According to r2SCAN+rVV10, double perovskite Cs2KBiCl6 has a formation energy of -1.9 eV/atom.
According to r2SCAN+rVV10, Rb3VO2S2 (space group Fmm2, No. 42) has a formation energy of -1.9 eV/atom.
At the r²SCAN level, ScAu4 (space group P21/m, No. 11) shows a formation energy of -0.6 eV/atom. In experiments on ScAu4 (I4/m), the formation enthalpy is -286.5 kJ/mol (high-temperature direct synthesis calorimetry).
According to r2SCAN+rVV10, NbTe3 (space group P21/m, No. 11) has a formation energy of -0.4 eV/atom.
At the r²SCAN level, CaZrN2 (space group R-3m) shows a formation energy of -1.8 eV/atom.
At the r2SCAN+rVV10 level, CaB2C4 (space group Amm2, No. 38) shows a formation energy of -0.3 eV/atom.
At the r²SCAN level, SnNbO3 (space group R3m, No. 160) shows a formation energy of -2.0 eV/atom.
According to r²SCAN, CrSiP (space group C2/m, No. 12) has a formation energy of -0.2 eV/atom.
At the r2SCAN+rVV10 level, Cs2Ca(TeO3)2 (space group R-3m, No. 166) shows a formation energy of -1.9 eV/atom.
At the r²SCAN level, NbMoO5(OH) (space group P21, No. 4) shows a formation energy of -2.2 eV/atom.
According to r2SCAN+rVV10, Rb2PdH4 (space group I4/mmm, No. 139) has a formation energy of -0.3 eV/atom.
At the rev-vdW-DF2 level, AuBrCl2 (space group C2/m, No. 12) shows a formation energy of -0.3 eV/atom.
At the r2SCAN+rVV10 level, Hg3Te2I2 (space group I212121, No. 24) shows a formation energy of -0.3 eV/atom.
According to r2SCAN+rVV10, Rb2Au3Te3 (space group P-62m, No. 189) has a formation energy of -0.5 eV/atom.
At the r²SCAN level, NaSCN (space group Pnma, No. 62) shows a formation energy of -0.4 eV/atom. Measurements on it find a formation enthalpy of -41.73 kcal/mol, or -0.4524 eV/atom (thiocyanate, 298 K).
At the r²SCAN level, Pd5Cu2In (space group P4/mmm, No. 123) shows a formation energy of -0.3 eV/atom.